Computed values

Calculations on Mg2HgSeTe2 (I-4m2) (+2.4% biaxial strain in the (001) plane) with DFT (PBEsol) yield an E$_{strain}$ of 3.705 meV per atom and an average in-plane stress (tensile positive) of 0.780 GPa.
Calculations on rhombohedral Sc$_{5}$Ga$_{2}$N$_{7}$ (#166) with PET-OMat-S (machine-learned potential) yield a B$_{0}$ of 195 GPa.
With DFT (PBEsol), we obtain for trigonal SnSi$_{5}$ (#156) a C$_{44}$ of 43.69 GPa, a VRH Poisson's ratio of 0.256, an estimated Vickers hardness (empirical correlation) of 6.965 GPa, a longitudinal wave velocity of the polycrystalline aggregate of 6.592 km/s, a v$_{t}$ (polycrystal) of 3.777 km/s and a Debye temperature from elastic wave velocities of 444.6 K.
Calculations on layered α-LiAlO$_{2}$ ((0001)-plane biaxial strain: +0.75%) with MACE-MPA-0 (machine-learned potential) yield an E$_{strain}$ of 1.477 meV per atom and an average in-plane stress (tensile positive) of 3.730 GPa.
Calculations on tetragonal LaAgTa$_{2}$O$_{7}$ (#119) (ε_[110] = +1%, uniaxial) with PET-MAD-S 1.6 (machine-learned potential) yield an E$_{strain}$ of 0.689 meV per atom and an applied uniaxial stress (σ > 0 for tension) of 1.529 GPa.
Calculations on rhombohedral InAlPAs (#160) ((0001)-plane biaxial strain: +1%) with HSE06@PBE yield a calculated energy gap of 1.5 eV.
Calculations on monoclinic ordered W$_{0.625}$Mo$_{0.375}$ (#3) (pressurized to 8 GPa) with AM05 yield a density of electronic states g(E) within roughly 0.2 eV on either side of the Fermi level of 0.490 states/eV per atom.
With DFT (PBE), we obtain for monoclinic ordered Ta$_{0.5}$Nb$_{0.5}$N (#5) a formation enthalpy of -1.1 eV atom⁻¹.
With DFT (PBE), we obtain for tetragonal Pb$_{2}$NbTiO$_{6}$ (#123) (ε_[110] = +3%, uniaxial) a density of electronic states g(E) within roughly 0.2 eV on either side of the Fermi level of 0.257 states/eV per atom, a largest on-site spin moment of 0.000 μB, an E$_{strain}$ of 5.914 meV per atom and an applied uniaxial stress (σ > 0 for tension) of 5.163 GPa.
Calculations on monoclinic ZrS$_{2}$ (#14) (ε_[001] = +1.5%, uniaxial) with DFT (PBE) yield an effective mass of electrons of 0.56 m0.
Calculations on a freestanding sheet of SnGePCl (biaxial strain ε$_{∥}$ = +0.75%) with LAK yield a calculated direct gap E$_{g}$,dir of 1.820 eV.
Measurements on Eu2Au6Al3 (R-3c) find a = 8.38, c = 21.771 Å (single crystal, powder and single-crystal X-ray diffraction). With PBE+U, we obtain for rhombohedral Eu$_{2}$Au$_{6}$Al$_{3}$ (#167) a cell length a of 8.522 Å and a lattice parameter c of 21.95 Å.
With MACE-MPA-0 (machine-learned potential), we obtain for tetragonal KLaSn$_{2}$O$_{6}$ (#123) an arithmetic mean of the Voigt and Reuss shear moduli of 82.00 GPa, an E$_{VRH}$ of 207.5 GPa, a C$_{11}$ of 268.7 GPa, a C$_{12}$ of 74.11 GPa, a C$_{13}$ of 90.98 GPa and a C$_{33}$ of 279.8 GPa.
With DFT (PBE), we obtain for tetragonal NbPO$_{5}$ (#129) (under +2.25% shear between [001] and [100]) a calculated direct gap E$_{g}$,dir of 3.513 eV.
With DFT (PBE), we obtain for monoclinic SnGeSiN$_{4}$ (#6) (under +1.8% shear between [010] and [001]) an effective mass of electrons of 0.26 m0.
Calculations on orthorhombic TaW$_{3}$Si$_{3}$Ge (#25) ((100)-plane biaxial strain: -2.4%) with PET-OMAD-S (machine-learned potential) yield an E$_{strain}$ of 15.05 meV per atom and an average in-plane stress (tensile positive) of -6.883 GPa.